First-principles data

Calculations on Pt₃MgO₆ [Cmmm] (element: Mg) with harmonic phonons in HSE06 (as a correction to r2SCAN's) yield a minimum Γ-point optical mode frequency with the HSE06 hybrid functional (imaginary modes negative) of 137 1/cm, an ω_max(Γ) (HSE06, no LO-TO splitting) of 776 1/cm, a lowest phonon frequency at cell-doubling wavevectors (HSE06, negative if imaginary) of 49 1/cm, a HSE06 most negative phonon frequency (0 if no imaginary modes) of 0 1/cm, a phonon ω_max (HSE06) of 810 1/cm and a mean phonon wavenumber at the HSE06 level of 417 1/cm.
Measurements on BAs (F-43m) find a volume of 13.63 Å³/atom (diffraction). With DFT-HSE06, we obtain for wurtzite BAs a volume of 13.6 Å³/atom.
Calculations on InGa3BiSb3 [R3m] with DFT-r2SCAN yield a bulk elastic modulus of 47 GPa.
Calculations on Al₂TeS₄ [I4/m] with DFT-r2SCAN yield a bulk elastic modulus of 23 GPa.
Calculations on Ga₅Zn₃La₂ [P-4m2] (spin-orbit: if heavy) with DFT-r2SCAN yield a phonon-limited resistivity at room temperature along the most conductive direction (r2SCAN, with any spin-orbit correction) of 18.80 uOhm cm, a maximum-to-minimum directional resistivity ratio from r2SCAN with any spin-orbit coupling correction of 2.38, a phonon contribution to the resistivity at 77 K from Ziman's formula with the r2SCAN functional and any spin-orbit coupling (SOC) correction of 4.41 uOhm cm, a phonon-limited TCR at room temperature (r2SCAN, including any SOC correction) of 0.351 % per K, an electron transport relaxation time τtr at room temperature (Drude model, r2SCAN, incl. any SOC correction) of 13.8 fs and a r2SCAN plasma energy including any spin-orbit correction of 3.90 eV.
With a constant relaxation time in r2SCAN with spin-orbit coupling, we obtain for PdFeCa₂H₆ [Fm-3m] (temperature: 600, doping: 21) a S (n-type, 10²¹ cm⁻³, 600 K, constant τ) of -114 μV K⁻¹ and a thermopower at 600 K for hole doping of 10²¹ cm⁻³ within the constant scattering time approximation of 185 μV K⁻¹.
With r2SCAN+rVV10, from the optical spectrum, we obtain for In₃Se₂S₂ [R-3m] a conduction-electron plasma energy of 3.39 eV.
With r2SCAN, harmonic, we obtain for Sc₂LiO₃ [C2/m] a min ω_opt(Γ) (r2SCAN, < 0 if imaginary) of 210 1/cm, a frequency of the top phonon branch at Γ at the r2SCAN level, ignoring LO-TO splitting of 508 1/cm, a lowest r2SCAN vibrational frequency among modes that double the unit cell (negative for an imaginary mode) of 97 1/cm, a frequency of the most unstable phonon mode from r2SCAN (negative, or 0 if all modes are stable) of 0 1/cm, a maximum phonon wavenumber at the r2SCAN level of 552 1/cm and a first moment of the normalized r2SCAN phonon density of states of 335 1/cm.
Calculations on Al₅Zr₂Si [P-4m2] with DFT-r2SCAN yield a formation enthalpy of -0.50 eV per atom.
With G0W0 from r2SCAN, with spin-orbit coupling where it matters, at 300 K, we obtain for PbNb2O6 [P-3] a valence-band density of states mass from G₀W₀ of 0.73 m_e.
Calculations on Ir₃Ge₂Te [P2₁/c] with r2SCAN+rVV10 yield a volume of 17.0 Å³/atom.
Calculations on VTiSi₄ [F222] with r2SCAN, for the best-conducting or the mean polarisation (remark: above a zero of ε1 at 0.76 eV that is too damped to count) yield a first plasmon energy Ep (best-conducting or mean polarisation) of 20.28 eV.
Calculations on Mg3HgPo4 [I-42m] (temperature: 300) with Boltzmann equation in r2SCAN+rVV10 yield an average lattice thermal conductivity at room temperature from the Boltzmann transport equation with r2SCAN of 0.72 W/mK, a lattice thermal conductivity along the least conductive direction at room temperature (BTE, r2SCAN) of 0.65 W/mK, a highest-to-lowest directional ratio of lattice thermal conductivity κl at room temperature obtained by solving the BTE with r2SCAN force constants of 1.16, a mean fractional phonon linewidth ⟨Γ/ω⟩ at room temperature from vdW-corrected r²SCAN of 5.0 % and a fractional contribution of intermode tunnelling to κph at room temperature from the phonon Boltzmann equation in r2SCAN of 11.17 %.
With DFT-HSE06, we obtain for Cs₂Te₃ [Cmc2₁] a calculated band gap of 1.26 eV.
With r2SCAN+rVV10, we obtain for Li3Pb2Lu3Te8 [R-3m] a volume of 29.8 Å³/atom.
With DFT-r2SCAN, we obtain for Al₁₇Sc₃N₁₇ [P3m1] a hyperbolic window width ΔE of 0.16 eV, a C*ab of 5, a lightness L* of 46, a CIELAB a* of -4, a CIE b* of -3 and a minimum principal-axis plasma energy ħω_p,min of 0.00 eV.
With DFT-r2SCAN, we obtain for WNb₃ [Fm-3m] a theoretical density of 11.07 g/cm3, a decomposition energy ΔEd (compound minus competing phases) of 9 meV atom⁻¹, a cohesion energy of 6.84 eV per atom and a density of states at the Fermi energy of 1.06 per eV per atom.
Calculations on Ag₃FeMn₂ [P4/nmm] with DFT-PBEsol yield a ρph(300 K) along the most conductive axis of 37.46 uOhm cm, a magnitude of the mean phonon-limited current spin polarization of 0.00 % and a largest phonon-limited transport spin polarisation along any direction of 0.00 %.
Calculations on Be₂B₂O₅ [Ima2] with DFT-r2SCAN yield a net spin moment of 0.00 μ_B/atom.
Calculations on FeCoBe2 [Fm-3m] (no spin) with DFT-r2SCAN yield a theoretical density of 6.42 g/cm3, a cohesion energy of 4.17 eV per atom and a density of states at the Fermi energy of 1.439 per eV per atom.
Calculations on LiMnF3 [P3c1] with r2SCAN+U yield a calculated band gap of 3.90 eV.
With r2SCAN+U, with HSE06's ε∞, we obtain for WNbO₅ [P4/n] a static k value of 12.0.
With r2SCAN+rVV10, we obtain for WAl₂SiON₄ [P3m1] a rigidity modulus of 96 GPa and a modulus of elasticity of 241 GPa.
Calculations on Ni₃Dy₂B₆ [Cmmm] with DFT-r2SCAN (remark: 4f moments left out; the magnetic order is undecided) yield a net spin moment of 0.05 μ_B/atom.
Calculations on ordered Sn₀.₇₅Ge₀.₂₅ [Pmn2₁] with DFT-r2SCAN yield a net spin moment of 0.00 μ_B/atom.
With DFT-r2SCAN, we obtain for a (301)-oriented Sn₄In₄Ca surface [I4/mmm] a work function of 3.81 eV.
With DFT-r2SCAN, we obtain for YNa₃Br₆ [P2₁/c] an electronic dielectric permittivity εel (r2SCAN meta-GGA) of 3.02.
With DFT-HSE06, we obtain for WInBiO₆ [Pna2₁] a calculated smallest direct band-gap energy Eg,dir of 3.79 eV.
With DFT-r2SCAN, we obtain for Ac2O3 [P-3m1] a rigidity modulus of 40 GPa and a modulus of elasticity of 107 GPa.
With r2SCAN+U, we obtain for V₅Nb₃O₂₀ [P1] (remark: without LO-TO splitting) an ω_max(Γ) of 1030 1/cm.
With DFT-r2SCAN, we obtain for Ta₃Ti [Pm-3n] a theoretical density of 13.63 g/cm3, a decomposition energy ΔEd (compound minus competing phases) of 37 meV atom⁻¹, a cohesion energy of 7.11 eV per atom and a density of states at the Fermi energy of 1.12 per eV per atom.
Measurements on MgSiO3 (enstatite, Pbca) find a static permittivity of 8.23. Calculations on MgSiO₃ [Pbcn] with DFT-r2SCAN yield a static k value of 6.6.